Lattice constant c: calculated and measured

CaRh6As4 (P-6m2). In the lab it is 3.755 Å (diffraction). Calculations give 3.769 Å with DFT (r2SCAN).

Ba2MgH6 (P-3m1). Experiment gives 4.519 Å (298 K, synchrotron powder XRD) and 4.515 Å (powder, diffraction). Calculations give 4.507 Å with hybrid DFT (HSE06) and 4.513 Å with DFT (r2SCAN).

Ti2Sn (P63/mmc). In the lab it is 5.7 Å (Ni2In type). Calculations give 5.621 Å with DFT (r2SCAN), 5.566 Å with DFT-PBEsol and 5.641 Å with DFT-PBE.

K3B6O10Cl (R3m). Measurements give 8.836 Å (293 K, diffraction) and 8.864 Å (296 K, diffraction). Calculations give 8.973 Å with PBE0, 8.852 Å with r²SCANh, 8.9 Å with DFT-PBEsol, 8.97 Å with hybrid DFT (HSE06), 8.826 Å with optB88-vdW, 8.864 Å with DFT (r2SCAN), 8.692 Å with DFT (LDA) and 9.069 Å with DFT-PBE.

NdTlS2 (R-3m). Experiment gives 22.22 Å (diffraction). Calculations give 21.8 Å with DFT-PBEsol.

Nd3Ni13B2 (P6/mmm). In the lab it is 10.904 Å (hexagonal, X-ray diffraction), 10.921 Å (298 K) and 10.959 Å (298 K). Calculations give 11 Å with PBE0, 10.8 Å with r²SCAN+D4, 10.83 Å with DFT (r2SCAN), 10.8 Å with DFT-PBEsol, 10.79 Å with revTPSS, 10.68 Å with DFT (LDA), 10.76 Å with MS2 and 10.88 Å with optB86b-vdW.

YNiIn (P-62m). Experiment gives 3.784 Å (Fe2P type). Calculations give 3.767 Å with DFT (r2SCAN).

Sr3CrN3 (P63/m). Experiment gives 5.249 Å (single crystal, single-crystal X-ray diffraction). Calculations give 5.244 Å with DFT-PBE and 5.225 Å with DFT (r2SCAN).